Simulation summary

Measurements on SrGa4O7 (C2/c) find a volume of 14.11 Å³/atom (diffraction). r²SCAN0 predicts that SrGa4O7 in C2/c has an atomic volume of 14.0 A^3/atom.
PBEsol gives AlCo$_{4}$Fe in C2/m a mean spin polarisation of the phonon-limited current of 94 %, a phonon-limited current spin polarization P, maximized over direction of 97 %, a magnitude of the mean phonon-limited current spin polarization of 94 % and a phonon-limited resistivity along the most conductive direction at 300 K of 6.56 μΩ-cm.
r2SCAN gives GaZr$_{3}$O in Cmcm an electrical resistivity at 300 K of 41.9 μΩ-cm.
r²SCAN+rVV10 gives BiHgLi$_{2}$ in I4/mmm a ΔH$_{f}$ of -0.42 eV atom⁻¹.